DFT results

[SevenNet-l3i5 (machine-learned potential)] VNiSi (vanadium nickel silicide) (P-62m, #189) (remark: not the ground state): enthalpy of formation = -0.57 eV per atom
[DFT-r2SCAN] SrSn4Se4S (Immm): enthalpy of formation = -0.79 eV per atom
[DFT-PBEsol] HgZnSn2Sb4 (mercury zinc tin antimonide) (Aem2, #39): enthalpy of formation = 0.03 eV per atom
[DFT-r2SCAN] Ba3SrSn2O6 (barium strontium tin oxide) (P-3m1, #164): enthalpy of formation = -2.47 eV per atom
[DFT-HSE06] SrCd5 (F-43m): enthalpy of formation = -0.15 eV per atom
[DFT-r2SCAN] Fe2CuAlC (iron copper aluminum carbide) (P4/mmm, #123) (remark: doubtful): enthalpy of formation = 0.09 eV per atom
[DFT-r2SCAN] Cu3PS4 (copper(I) tetrathiophosphate) (I-42m, #121): enthalpy of formation = -0.38 eV per atom
[r2SCAN+D3(BJ)-ATM] C6Cl6 (P21/c): enthalpy of formation = -0.16 eV per atom; vs experiment: formation enthalpy = -127.6 kJ/mol (298 K, quoted from CRC Handbook)
[DFT-r2SCAN] As8Te3 (R-3m) (remark: doubtful: it includes the strain energy of another functional's geometry): enthalpy of formation = 0.05 eV per atom
[DFT-PBEsol] Cs2TlAlCl6 (cesium thallium aluminum chloride) (Fm-3m, #225): enthalpy of formation = -1.70 eV per atom
[SevenNet-0 (machine-learned potential)] TaFe2B4 (Immm): enthalpy of formation = -0.53 eV per atom
[DFT-PBEsol] Na2MoOCl5 (I4mm): enthalpy of formation = -1.43 eV per atom
[rev-vdW-DF2] Al2MgSiO6 (P-3m1, #164): enthalpy of formation = -2.86 eV per atom
[DFT-r2SCAN] Pb3In2O6 (lead indium oxide) (I4/mmm, #139): enthalpy of formation = -1.32 eV per atom
[DFT-PBEsol] GeSi7C2 (R3m, #160): enthalpy of formation = 0.32 eV per atom
[DFT-PBEsol] Pb5HgSeTe5 (P3m1): enthalpy of formation = -0.32 eV per atom
[DFT-r2SCAN] SrCaCuN (strontium calcium copper nitride) (Cmcm, #63): enthalpy of formation = -0.50 eV per atom
[DFT (LDA)] Ge7Se6Te (C2/m, #12) (remark: doubtful: it includes the strain energy of another functional's geometry): enthalpy of formation = -0.20 eV per atom
[DFT-PBEsol] spinel zinc gallium oxide (Fd-3m, #227): enthalpy of formation = -1.89 eV per atom
[DFT (LDA)] WMoS2Te2 (P-6m2, #187) (remark: doubtful: it includes the strain energy of another functional's geometry): enthalpy of formation = -0.58 eV per atom
[DFT-HSE06] Os2Au5Si (osmium gold silicide) (Pbam, #55) (remark: doubtful: it includes the strain energy of another functional's geometry): enthalpy of formation = 0.37 eV per atom
[SevenNet-0 (machine-learned potential)] Pb6CdSnTe8 (P2/m): enthalpy of formation = -0.41 eV per atom
[DFT-PBEsol] Ga5N2As2Sb (Cm, #8): enthalpy of formation = -0.11 eV per atom
[DFT-r2SCAN] intermetallic MnCuPt6 (I4/mmm, #139) (remark: doubtful: it includes the strain energy of another functional's geometry): enthalpy of formation = -0.31 eV per atom